First-principles data

## Gd4NSe3Cl3 (space group P63mc)
PBE+U results
lattice constant a: 9.324 Å
lattice constant c: 6.967 Å

## Ti2PbBaO6 (space group P4/mmm, no. 123)
r2SCAN results
formation energy: -3.01 eV per atom

## NiPdPtFe (space group P2/m, no. 10)
PET-OMat-S (machine-learned potential) results
formation energy: -0.13 eV per atom

## GaScLa2O6 (space group P2_1/c, no. 14)
r2SCANh results
calculated smallest direct gap: 6.029 eV

## TaHfSi (space group Amm2, no. 38), -3% uniaxial strain along [010]
CHGNet 0.3.0 (machine-learned potential) results
volume: 17.4 Å³ per atom

## Ni2AlFe (space group P4/mmm), +3% uniaxial strain along [001]
r2SCAN results
net magnetic moment: 0.96 μB per atom

## Co2Rh (space group C2/m, no. 12), -2% uniaxial strain along [010]
PBEsol results
longest distance from Rh to its first shell of neighbours: 2.626 Å
mean transverse strain: 0.594 %

## Co2GeSi2 (space group I4/mmm, no. 139)
MACE-MPA-0 (machine-learned potential) results
formation energy: -0.11 eV per atom

## 2H-WS2, -2.25% uniaxial strain along [11-20], other dimensions held
rVV10 results
lowest optical phonon at the zone centre (negative if imaginary): 26.07 cm⁻¹

## HfTiO4 (space group Pc), +1.2% uniaxial strain along [010]
MACE-MPA-0 (machine-learned potential) results
energy relative to the unstrained cell: 1.004 meV/atom
uniaxial stress, positive in tension: 2.410 GPa

## cubic NbScPb2O6 (space group Fm-3m, no. 225)
PBE+rVV10L results
mean electron effective mass: 0.27 electron masses

## CuIr (space group P4/mmm, no. 123)
PBE results
formation energy: 0.28 eV per atom

## AlInAsSb (space group P3m1, no. 156), +1.5% biaxial strain in the (10-10) plane
SevenNet-0 (machine-learned potential) results
lowest optical phonon at the zone centre (negative if imaginary): 55.02 cm⁻¹

## InSbTe3, sheet, on the lattice of BiSbTe3
rev-vdW-DF2 results
work function: 5.22 eV

## GaTlSeTe (space group Fmmm, no. 69)
optB86b-vdW results
calculated smallest direct gap: 0.314 eV

## Sb2S3, sheet, +2.4% uniaxial strain along a shortest lattice vector
LDA results
electron affinity: 5.33 eV

## CoAlCu2 (space group P4mm)
MACE-MPA-0 (machine-learned potential) results
shear modulus (Hill average): 52.29 GPa
Young's modulus (Hill average): 140.8 GPa
elastic constant C11: 166.7 GPa
elastic constant C12: 147.3 GPa
elastic constant C13: 135.1 GPa
elastic constant C33: 207.4 GPa

## InCuPI (space group I2_12_12_1, no. 24), +1.5% biaxial strain in the (100) plane
PBEsol results
calculated smallest direct gap: 0.366 eV

## InS, sheet, on the lattice of InSe
PBE results
electron affinity: 5.10 eV

## C15 Cr2Nb (space group Fd-3m, no. 227), +2% biaxial strain in the (001) plane
PBE results
density: 7.722 g/cm³
mean distance to the nearest neighbour: 2.573 Å
shortest distance from Cr to its first shell of neighbours: 2.447 Å
longest distance from Cr to its first shell of neighbours: 2.503 Å
strain normal to the (001) plane: -2.626 %
lab value: unstrained Cr2Nb (C15, Fd-3m): density = 7.7 g/cm³ (298 K)

## Cd2SSe (space group P-4m2, no. 115)
SevenNet-0 (machine-learned potential) results
volume: 28.1 Å³ per atom

## Zr2LaNaO6 (space group Fm-3m, no. 225)
LDA results
remark: doubtful
mean electron effective mass: 1.92 electron masses

## VMoN2 (space group P-3m1), +1.2% biaxial strain in the (0001) plane
MACE-MPA-0 (machine-learned potential) results
volume: 9.7 Å³ per atom

## AlCo4Ti (space group F-43m, no. 216)
EAM (force field) results
volume: 13.3 Å³ per atom

## cubic Sn3Y
PBEsol results
lowest optical phonon at the zone centre (negative if imaginary): 74.68 cm⁻¹

## Ga8As5Sb3 (space group Cm, no. 8), +1% uniaxial strain along [001]
PBE results
energy relative to the unstrained cell: 0.667 meV/atom
uniaxial stress, positive in tension: 0.877 GPa

## Sn4Ag3Au (space group P2/m, no. 10)
vdW-DF2 results
formation energy: 0.07 eV per atom

## Cs2Sn2Cl3Br3 (space group P-4m2)
PBE+D3 results
calculated band gap: 0.81 eV
lab value: CsSnCl1.5Br1.5 (alloy, Pm-3m): band gap = 2.26 eV (diffuse reflectance)

## SnCo3Nb3GeSi2 (space group Pm, no. 6), +2% uniaxial strain along [100], other dimensions held
PBEsol results
density of states within about 0.2 eV of the Fermi level: 0.899 states/eV per atom
energy relative to the unstrained cell: 4.209 meV/atom
uniaxial stress, positive in tension: 3.953 GPa

## orthorhombic GeS (space group Pnma)
LDA results
calculated band gap: 0.63 eV
lab value: band gap = 1.69 eV (orthorhombic layered, 80 K, optical absorption)

## ScAs (space group Fm-3m, no. 225), on the lattice of ScP
PBE results
density of states within about 0.2 eV of the Fermi level: 0.135 states/eV per atom

## Nb2CaSrO6 (space group P4/mmm, no. 123)
MACE-MPA-0 (machine-learned potential) results
bulk modulus: 181 GPa